Calculated properties

Task: estimate the rSCAN result for an isolated sheet of ReS2Se2Ti.
Answer: mean density of states in a window of roughly ±0.2 eV centred on EF 0.283 states/eV per atom

Task: estimate the PBEsol result for Cd2SSe [P3m1] (at 1 GPa).
Answer: mean atomic volume 26.0 Å^3/atom

Task: estimate the PBEsol result for ordered Ge0.25Si0.75O2 [Immm, #71] (under biaxial strain of +0.75% in the (001) plane).
Answer: unit-cell parameter a 5.513 Å, unit cell dimension b 6.035 Å, lattice constant c 6.024 Å, volumetric mass density 4.720 g/cm³, mean distance to the closest neighbouring atom 1.790 Å and shortest Ge–neighbor distance in the first coordination shell 1.871 Å

Q: What does PBEsol give for C2N2NbW3 [Pmm2, #25] ((001)-plane biaxial strain: +2%, cell clamped out of plane)?
A: The computed electronic band gap is 0.00 eV.

Task: estimate the PBE result for wurtzite ZnTe [P63mc] (-0.5% biaxial strain in the (0001) plane).
Answer: out-of-plane strain normal to (0001) 0.256 %

Task: estimate the LAK result for GaSb [I-4m2].
Answer: mean atomic volume 25.3 Å^3/atom

Task: estimate the rSCAN result for Sb [Pm-3m, #221].
Answer: mean atomic volume 29.6 Å^3/atom
Experiment gives it a volume of 31.55 Å³/atom (diffraction).

Task: estimate the PBE result for hexagonal Cl3La.
Answer: mean atomic volume 27.4 Å^3/atom

Task: estimate the r2SCAN+rVV10 result for O6Pb2SnZr [P4mm, #99].
Answer: computed electronic band gap 2.63 eV

Task: estimate the r2SCAN result for ordered Sn0.5Si0.5C [P3m1, #156].
Answer: electron effective mass 0.40 mₑ

Q: What does PET-OMAD-S (machine-learned potential) give for LiBe2Ge2 [P4/nmm]?
A: The Hill-averaged shear modulus GH is 38.95 GPa, the VRH-averaged elastic modulus E is 98.79 GPa, the c11 is 115.1 GPa, the c12 is 57.29 GPa, the c13 is 27.84 GPa and the c33 is 187.1 GPa.

Task: estimate the PBEsol result for ordered NaBr0.75Cl0.25 [Pm-3m, #221].
Answer: computed electronic band gap 4.25 eV